{"formula": "C15 Ir2Sc", "xc": "PBE+D3", "heat of formation [eV atom⁻¹]": -0.73, "experiment": "formation enthalpy = -198.9 kJ/mol (powder, direct synthesis calorimetry)"}
{"formula": "auric chloride", "sg": "P2_1/c", "xc": "revTPSS", "remark": "it relaxed far from the starting structure", "heat of formation [eV atom⁻¹]": -0.23, "experiment": "formation enthalpy = -28.3 kcal/mol (298 K)"}
{"formula": "BFe14Y2", "sg": "P4_2/mnm", "xc": "r²SCANh", "remark": "perhaps far from converged in the k-mesh", "Debye temperature T_D [K]": 443, "experiment": "Debye temperature = 429 K (298 K)"}
{"formula": "Mn3Sn", "sg": "P63/mmc", "xc": "vdW-DF2", "heat of formation [eV atom⁻¹]": 0.21}
{"formula": "zinc-blende boron monophosphide", "xc": "r²SCAN+D3", "a [Å]": 4.518, "experiment": "a = 4.53 Å (cubic)"}
{"formula": "spinel CdCr2S4", "sg": "Fd-3m", "case": "on the r2SCAN structure", "xc": "PBE0", "computed E_g [eV]": 2.67, "experiment": "optical gap = 1.6 eV (spinel, 298 K)"}
{"formula": "wurtzite InN", "sg": "P63mc", "xc": "PET-OMat (a learned potential that was trained on PBE), at its own relaxed structure and not DFT's", "atomic volume [Å³ per atom]": 16.1, "experiment": "volume = 15.39 Å³/atom (diffraction)"}
{"formula": "L12 HfRh3", "xc": "r²SCAN+D3", "total magnetic moment per atom [μB/atom]": 0.00}
{"formula": "ilmenite-type magnesium metasilicate", "xc": "r²SCAN+D4", "heat of formation [eV atom⁻¹]": -3.02, "experiment": "formation enthalpy = -1486.6 kJ/mol (ilmenite, 298.15 K)"}
{"formula": "rutile iridium(IV) oxide", "xc": "r²SCAN+rVV10", "spin magnetic moment μ_S on the iridium atom [Bohr magnetons]": 0.00}
{"formula": "monoclinic potassium hexafluoroyttrate", "xc": "revPBE+D3", "remark": "without LO-TO splitting", "highest phonon wavenumber at q = 0 (without LO–TO splitting) [cm⁻¹]": 445}
{"formula": "rhombohedral dibismuth tritelluride", "sg": "R-3m", "case": "r2SCAN+rVV10 optimized structure", "xc": "diffusion Monte Carlo", "energy required to separate the solid into free neutral atoms [eV atom⁻¹]": 2.67, "experiment": "cohesive energy = 2.34 eV per atom (heats of formation)"}
{"formula": "AlB2-type lutetium diboride", "xc": "r²SCAN+D3", "atomic volume [Å³ per atom]": 11.0, "experiment": "volume = 11.26 Å³/atom (diffraction)"}
{"formula": "AuSi3Sr", "sg": "I4mm", "xc": "RPBE", "heat of formation [eV atom⁻¹]": -0.33}
{"formula": "alunite (Al3H6KO14S2)", "xc": "RPBE", "G_iso [GPa]": 31.2, "polycrystalline elastic modulus E [GPa]": 72.3, "polycrystalline Poisson's ratio ν": 0.161, "C11 [GPa]": 138, "C12 [GPa]": 33.6, "C13 [GPa]": 9.0}
{"formula": "alpha-AgGaO2", "sg": "R-3m", "xc": "LAK", "G_iso [GPa]": 42.8, "polycrystalline elastic modulus E [GPa]": 117, "polycrystalline Poisson's ratio ν": 0.365, "C11 [GPa]": 248, "C12 [GPa]": 82.8, "C13 [GPa]": 63.2}
{"formula": "rock-salt muriate of potash", "xc": "vdW-DF2", "heat of formation [eV atom⁻¹]": -2.28, "experiment": "formation enthalpy = -436.7 kJ/mol, or -2.263 eV/atom (298 K, Kubaschewski thermochemical tables)"}
{"formula": "T′-neodymium copper oxide", "xc": "r²SCAN+D3", "remark": "the highest of several in any direction; with HSE06's ε∞", "longitudinal-optical (LO) phonon frequency at the Brillouin zone center [cm⁻¹]": 629}
{"formula": "pyrite-type nickel diselenide", "sg": "Pa-3", "xc": "HSE06", "a [Å]": 6.086, "experiment": "a = 5.96 Å (pyrite)"}
{"formula": "molybdenum", "sg": "Im-3m", "xc": "vdW-DF-cx", "B_0 [GPa]": 279, "experiment": "bulk modulus = 272 GPa"}
{"formula": "Pb3Y5", "sg": "P6_3/mcm", "xc": "vdW-DF3-opt2", "heat of formation [eV atom⁻¹]": -0.63, "experiment": "formation enthalpy = -535.2 kJ/mol (direct isoperibol calorimetry)"}
{"formula": "lithium nickel phosphate", "sg": "Pnma", "xc": "r²SCAN0", "spin magnetic moment μ_S on the nickel atom [Bohr magnetons]": 1.77, "experiment": "ordered moment = 2.2 μB (olivine, for Ni)"}
{"formula": "fcc calcium metal", "xc": "r2SCAN", "a [Å]": 5.568, "experiment": "a = 5.588 Å (ccp, 298 K, average of several determinations)"}
{"formula": "ThCr2Si2-type As2BaPd2", "sg": "I4/mmm", "xc": "revPBE", "v_L [km s⁻¹]": 3.66, "transverse sound velocity [km s⁻¹]": 2.03, "Debye temperature T_D [K]": 237, "experiment": "As2BaPd2 (ThCr2Si2-type tetragonal, I4/mmm): Debye temperature = 137 K (single crystal, calorimetric, specific heat)"}
{"formula": "CdCl2-type nickelous iodide", "xc": "PBE+D3", "spin magnetic moment μ_S on the nickel atom [Bohr magnetons]": 1.20, "experiment": "ordered moment = 1.6 μB (for Ni, 4.2 K, neutron diffraction)"}
{"formula": "vulcanite CuTe", "sg": "Pmmn", "xc": "MS2", "atomic volume [Å³ per atom]": 22.7, "experiment": "volume = 22.45 Å³/atom (diffraction)"}
{"formula": "cubic cobalt diselenide", "sg": "Pa-3", "xc": "BEEF-vdW", "spin magnetic moment μ_S on the cobalt atom [Bohr magnetons]": 0.96}
{"formula": "gupeiite (triiron silicide)", "xc": "vdW-DF-cx", "a [Å]": 5.547, "experiment": "a = 5.651 Å (BiF3 type)"}
{"formula": "Cu2ZnSnS4", "sg": "I-4", "case": "on the r2SCAN structure", "xc": "PBE0", "computed E_g [eV]": 1.96}
{"formula": "Nd3Te4", "sg": "I-43d", "xc": "MS2", "heat of formation [eV atom⁻¹]": -1.52}
{"formula": "CuMnO2", "sg": "C2/m", "xc": "HSE06+D3", "G_iso [GPa]": 45.7, "polycrystalline elastic modulus E [GPa]": 123, "polycrystalline Poisson's ratio ν": 0.348, "C11 [GPa]": 142, "C12 [GPa]": 58.1, "C13 [GPa]": 87.5}
{"formula": "GdNi", "sg": "Cmcm", "xc": "r²SCAN+rVV10", "a [Å]": 3.748, "length of lattice vector b [Å]": 10.285, "c-axis length [Å]": 4.152, "experiment": "a = 3.764, b = 10.329, c = 4.242 Å (diffraction, on the paper's own axes)"}